{"formula": "(100)-oriented Pb3Se2Te surface", "sg": "Immm", "case": "film thickness 4.5 Å", "xc": "PW91", "VBM depth below vacuum [eV]": 4.52}
{"formula": "shandite Co3Sn2S2", "case": "neutral S_Co center, simulation box of 28 atoms", "xc": "r2SCAN+rVV10", "mean density of states in a window of roughly ±0.4 eV centred on EF [states/eV per atom]": 0.325, "spin polarization ratio near the Fermi energy [%]": 50.44, "total spin magnetic moment of the cell [Bohr magnetons]": 5.029, "largest on-site spin moment [Bohr magnetons]": 0.746}
{"formula": "CrB4 (chromium tetraboride)", "sg": "Immm", "case": "(110) facet, film thickness 7.2 Å", "xc": "BLYP", "remark": "doubtful: it includes the strain energy of another functional's geometry", "E_surf [J/m2]": 1.69}
{"formula": "Ge2SeTe", "sg": "Cm", "xc": "PBEsol", "bulk modulus K [GPa]": 47, "expt.": "Ge2SeTe (alloy, R3m): bulk modulus 43 GPa (synchrotron powder XRD in a diamond anvil cell)"}
{"formula": "ZrMo2", "sg": "I4_1/amd", "case": "Ti_Zr center, -0.8% biaxial strain in the (001) plane, 1/8 doping", "xc": "r²SCAN", "substitution energy [eV]": 0.42}
{"formula": "(001)-oriented Ti3CN2 surface", "sg": "I4/mmm", "case": "film thickness 6.4 Å", "xc": "RPBE", "work function φ [eV]": 2.68}
{"formula": "CoPd2Ni", "sg": "Pmmm", "case": "(110) surface, 8.5 Å film", "xc": "PBEsol", "mean density of states in a window of roughly ±0.2 eV centred on EF [states/eV per atom]": 1.405, "spin polarization ratio near the Fermi energy [%]": -75.27, "largest on-site spin moment [Bohr magnetons]": 2.081}
{"formula": "(10-10)-oriented wurtzite zinc sulphide surface", "case": "film thickness 13.1 Å", "xc": "SCAN", "remark": "doubtful: it includes the strain energy of another functional's geometry", "E_surf [J/m2]": 0.52}
{"formula": "Mg2Zn5O7", "sg": "R3m", "case": "Al substituting for Mg (site 2 of 2), 1 in 6", "xc": "r²SCAN", "substitution energy [eV]": 0.01}
{"formula": "CaPd2Si2", "sg": "I4/mmm", "case": "neutral Si vacancy, 25-atom cell, from the pure elements", "xc": "PET-MAD-S 1.6 (machine-learned potential)", "defect formation enthalpy ΔHf [eV]": 1.91}
{"formula": "(100)-oriented Zr2Ti2NbN5 surface", "sg": "C2/m", "case": "film thickness 8.9 Å", "xc": "PBEsol", "work function φ [eV]": 3.69}
{"formula": "HfTiO4 (hafnium titanate)", "sg": "Pmn2_1", "case": "(100) facet, film thickness 3.9 Å", "xc": "PBEsol", "VBM depth below vacuum [eV]": 7.62}